Simulation summary

Calculations on trigonal LaZrAu2Ge2 (space group No. 164) with r2SCAN (remark: without LO-TO splitting) yield a highest-frequency Γ mode without LO–TO splitting of 203 cm^-1.

With r2SCAN, we obtain for tetragonal CuAlSnS4 (space group No. 82) (remark: without LO-TO splitting) a highest-frequency Γ mode without LO–TO splitting of 430 cm^-1.

With r2SCAN+rVV10, we obtain for monoclinic ordered Hf0.2Ti0.8S2 (space group No. 12) (+0.8% isotropic strain within the (001) plane) (remark: without LO-TO splitting) a highest-frequency Γ mode without LO–TO splitting of 371 cm^-1.

With r2SCAN, we obtain for tetragonal TiNb5W2Al4 (space group No. 107) (shear strain of +2.4% between the [110] and [001] directions) (remark: without LO-TO splitting) a highest-frequency Γ mode without LO–TO splitting of 337 cm^-1.

Calculations on CsI2 (space group C2/m) (+6.75% shear strain between [010] and [100]) with HSEsol (remark: without LO-TO splitting) yield a highest-frequency Γ mode without LO–TO splitting of 171 cm^-1.

Calculations on rhombohedral Sr2CuZn (space group No. 160) (with the lattice vectors of Ba2CuZn) with HSE06+D3(BJ) (remark: doubtful: differences from other cells or methods may come from unequal k-meshes, smearings or other settings; without LO-TO splitting) yield a highest-frequency Γ mode without LO–TO splitting of 149 cm^-1.

Calculations on tetragonal Pb3S2Se (space group No. 139) with r2SCAN (remark: without LO-TO splitting) yield a highest-frequency Γ mode without LO–TO splitting of 184 cm^-1.

Calculations on MgV2O6 (space group C2/m) (-1.2% uniaxial strain along [100]) with r2SCAN (remark: doubtful: a label or description may not fit the structure that was computed; without LO-TO splitting) yield a highest-frequency Γ mode without LO–TO splitting of 1010 cm^-1. Measurements on unstrained MgV2O6 (C2/m) find a highest zone-centre phonon of 925 cm⁻¹ (powder, Raman).

With r2SCAN, we obtain for orthorhombic SrCa2Ga4 (space group No. 71) (remark: doubtful: the k-mesh, or the interpolation on it, may be too coarse; without LO-TO splitting) a highest-frequency Γ mode without LO–TO splitting of 209 cm^-1.

With r2SCAN, we obtain for MnFeAl2 (space group P4/mmm) (+1% biaxial strain in the (100) plane) (remark: without LO-TO splitting) a highest-frequency Γ mode without LO–TO splitting of 328 cm^-1.

With LDA, we obtain for rhombohedral VGaF6 (space group No. 148) (remark: doubtful: it relaxed to a cell whose proportions differ from the given one's by over 8%; without LO-TO splitting) a highest-frequency Γ mode without LO–TO splitting of 616 cm^-1.

Calculations on rhombohedral ZnSc2O (space group No. 160) (with the lattice vectors of MgSc2O) with PBEsol (remark: without LO-TO splitting) yield a highest-frequency Γ mode without LO–TO splitting of 385 cm^-1.

With GFN1-xTB (tight binding), we obtain for GeSi10C (space group P3m1) (-2% biaxial strain in the (0001) plane) (remark: without LO-TO splitting) a highest-frequency Γ mode without LO–TO splitting of 634 cm^-1.

Calculations on trigonal HfSn2O6 (space group No. 162) (under uniaxial strain of +1.2% in the [0001] direction) with LDA (remark: without LO-TO splitting) yield a highest-frequency Γ mode without LO–TO splitting of 720 cm^-1.

Calculations on KRbCdSnCl6 (space group R3) with PBEsol (remark: without LO-TO splitting) yield a highest-frequency Γ mode without LO–TO splitting of 256 cm^-1.

Calculations on IrRhPt10 (space group I4/mmm) (+3% biaxial strain in the (001) plane) with PET-OMAD-S (machine-learned potential) (remark: without LO-TO splitting) yield a highest-frequency Γ mode without LO–TO splitting of 208 cm^-1.

With Tersoff (force field), we obtain for GaAs (space group P42/mnm) (+1.2% biaxial strain in the (001) plane) (remark: without LO-TO splitting) a highest-frequency Γ mode without LO–TO splitting of 401 cm^-1. As measured, unstrained GaAs (F-43m) has a highest zone-centre phonon of 269 cm⁻¹ (far-infrared ellipsometry).

Calculations on monoclinic ZrMo2Se8 (space group No. 12) with r2SCAN+D3(BJ) (remark: without LO-TO splitting) yield a highest-frequency Γ mode without LO–TO splitting of 335 cm^-1.

With HSE06, we obtain for Au3AgZn4 (space group R-3m) (remark: without LO-TO splitting) a highest-frequency Γ mode without LO–TO splitting of 156 cm^-1.

With HSE06+D3(BJ), we obtain for HgO (space group P3221) (+4.5% biaxial strain in the (11-20) plane) (remark: without LO-TO splitting) a highest-frequency Γ mode without LO–TO splitting of 653 cm^-1.

Calculations on rhombohedral Bi2Sb2S3Te3 (space group No. 166) (shear strain of +4.5% between the [1-100] and [0001] directions) with PET-MAD-S 1.6+D3(BJ) (machine-learned potential) (remark: without LO-TO splitting) yield a highest-frequency Γ mode without LO–TO splitting of 247 cm^-1.

With r2SCAN, we obtain for tetragonal Sr2EuCaMg2 (space group No. 139) (remark: not the ground state; without LO-TO splitting) a highest-frequency Γ mode without LO–TO splitting of 173 cm^-1.

With PET-OMat-S (machine-learned potential), we obtain for cubic CuInSn (space group No. 216) (remark: without LO-TO splitting) a highest-frequency Γ mode without LO–TO splitting of 133 cm^-1.

With r2SCAN, we obtain for YCo4Ga (space group F-43m) (-3% uniaxial strain along [001], other dimensions held) (remark: without LO-TO splitting) a highest-frequency Γ mode without LO–TO splitting of 313 cm^-1.